Computed values

We ran SG4 on Sr2PtO4 (Cmmm) (remark: without LO-TO splitting) and found that its highest-frequency Γ mode without LO–TO splitting is 525 1/cm. We ran Stillinger-Weber (force field) on Zn5S2SeTe2 (R3m) and found that its lowest optical phonon frequency at Γ (imaginary shown as negative) is 42.54 1/cm. We ran r2SCAN+D3(BJ)-ATM+SOC on Cu2GeS2Te (Imm2) (at 12 GPa) and found that its cell volume per atom is 18.2 Å3/atom. We ran DFT (r2SCAN) on GeSn₄SeTe₄ (I4mm) and found that its cell volume per atom is 30.7 Å3/atom. We ran hybrid DFT (HSE06) on Co₄Ni (I4/m) (remark: doubtful: the cell isn't fully relaxed) and found that its cell volume per atom is 11.5 Å3/atom. When CuAgGeS₂Te (Cm) (under biaxial strain of +3% in the (010) plane) is calculated with PET-MAD-S 1.6 (machine-learned potential), the strain energy per atom is 12.79 meV atom⁻¹ and the average in-plane normal stress (+ tensile, − compressive) is 2.941 GPa. We ran AM05 on Sc₃CuAl₃Ge₂ (P6̄2m) (remark: doubtful) and found that its density of states within about 0.2 eV of the Fermi energy is 0.533 states/eV per atom. When D022 NbPd3 (I4/mmm) (-1.5% biaxial strain in the (110) plane) is calculated with r2SCAN+SOC, the density of states within about 0.2 eV of the Fermi energy is 0.445 states/eV per atom, the average Fermi velocity is 4.761 10⁵ m/s, the strain energy per atom is 8.375 meV atom⁻¹ and the average in-plane normal stress (+ tensile, − compressive) is -5.971 GPa. We ran rVV10 on gamma-elemental nitrogen (at 2 GPa) (remark: without LO-TO splitting) and found that its highest-frequency Γ mode without LO–TO splitting is 2322 1/cm. In experiments on N2 (Pa-3) at ambient pressure, the highest zone-centre phonon is 2328 cm⁻¹ (Raman). When RbLuSe₂ (R3̄m) is calculated with PET-OMAD-S (machine-learned potential), the VRH shear modulus G is 25.04 GPa, the Hill-averaged Young's modulus is 61.40 GPa, the C11 is 66.26 GPa, the C12 is 18.89 GPa, the C13 is 22.12 GPa and the C33 is 79.14 GPa. We ran rVV10 on Hf₂S₄BrCl₃ (P1) and found that its harmonic average of the effective mass of holes over crystal directions is 1.877 mₑ, its VRH shear modulus G is 14.29 GPa, its Hill-averaged Young's modulus is 36.51 GPa, its highest zone-center phonon frequency of the computed cell is 513.7 1/cm, its mixing energy relative to HfS₂Br₂ and HfS₂Cl₂ in the P1̄ structure is 1.834 meV atom⁻¹ and its polycrystalline Poisson's ratio ν (Hill average) is 0.277. We ran DFT-PBEsol on Ba₂ZnF₆ (P3̄m1) and found that its static dielectric constant κ is 16.2.